Within HSE06, NaTlFe2O4 [C2] is found to have a calculated minimum direct energy gap of 3.291 eV and a maximum local spin moment of 3.870 μ_B.

Within TPSSh, ordered Sc0.5In0.25Al0.25N [P4mm, tetragonal] is found to have a calculated minimum direct energy gap of 1.146 eV.

Within HSE06, ordered MgS0.6Se0.4 [Cm, monoclinic] (-1.2% biaxial strain in the (001) plane) is found to have a calculated minimum direct energy gap of 3.884 eV.

Within HSE06, CdAl4As4Te [R3m, rhombohedral] (on the lattice of CdAl4P4Te) is found to have a calculated minimum direct energy gap of 1.961 eV.

Cs2NaAuO [P4/mmm] was studied in PBEsol+D3, where its calculated minimum direct energy gap equals 0.379 eV.

ordered Cd0.25Hg0.75Se0.75Te0.25 [R3m, rhombohedral] was studied in HSE06, where its calculated minimum direct energy gap equals 0.255 eV.

ordered Sn0.1Ge0.3Si0.6 [R3m, rhombohedral] (+1.2% biaxial strain in the (0001) plane) was studied in r²SCAN, where its calculated minimum direct energy gap equals 0.330 eV.

the aluminum nitride AlN [P42/mnm, tetragonal] (-1% biaxial strain in the (110) plane) was studied in B3PW91, where its calculated minimum direct energy gap equals 5.731 eV. Measurements on AlN (F-43m) find a smallest direct gap of 5.93 eV (film, spectroscopic ellipsometry).